We ran PET-OMat-S (machine-learned potential) on Ti4Pt (R-3m) and found that its volume is 16.2 Å³ per atom.
We ran DFT (PBEsol) on HfSnO4 (Cmmm) (-2.25% biaxial strain in the (100) plane) and found that its volume is 11.9 Å³ per atom.
We ran PET-OMAD-S (machine-learned potential) on Hf2SnTe3H6 (Cm) and found that its volume is 14.4 Å³ per atom.
When O2S (Pmc21) is calculated with rVV10, the volume is 14.0 Å³ per atom. In the lab, O2S (Aea2) shows a volume of 18.45 Å³/atom (143 K, diffraction).
We ran PET-MAD-S 1.6 (machine-learned potential) on Ag (uniaxially strained by +2% along [110]) and found that its volume is 17.6 Å³ per atom. In experiments on unstrained Ag (Fm-3m), the volume is 17.06 Å³/atom (diffraction).
We ran r²SCAN+D3(BJ) on Li3PSe4 (I-42m) and found that its volume is 22.3 Å³ per atom.
When zinc-blende SZn is calculated with SCAN+rVV10, the volume is 19.2 Å³ per atom. Measurements on it find a volume of 19.84 Å³/atom (diffraction).
When c-In2O3 (-1.2% equibiaxial strain in (001)) is calculated with r2SCAN meta-GGA, the volume is 12.9 Å³ per atom. When unstrained In2O3 (Ia-3) is measured, the volume is 12.94 Å³/atom (diffraction).
We ran MS2 on ordered Sn0.5Ge0.125Si0.375 (R3m) and found that its volume is 27.0 Å³ per atom.
When AuCaLi (Imm2) is calculated with DFT (PBEsol), the volume is 21.3 Å³ per atom.
When AgPt (Pmmn) is calculated with EAM (force field), the volume is 15.5 Å³ per atom.
We ran r2SCAN meta-GGA on B2CdO6Si (R-3) and found that its volume is 9.1 Å³ per atom.
When CaRh3InGe (P-6m2) is calculated with r²SCAN+D3(BJ)-ATM+SOC, the volume is 18.3 Å³ per atom.
When CdO4Sc2 (R3m) is calculated with MACE-MPA-0 (machine-learned potential), the volume is 13.7 Å³ per atom.
When CsRhTe2 (R-3m) is calculated with PBEsol0, the volume is 29.5 Å³ per atom.
We ran r²SCAN+SOC on double perovskite Ba2CdO6W and found that its volume is 14.6 Å³ per atom.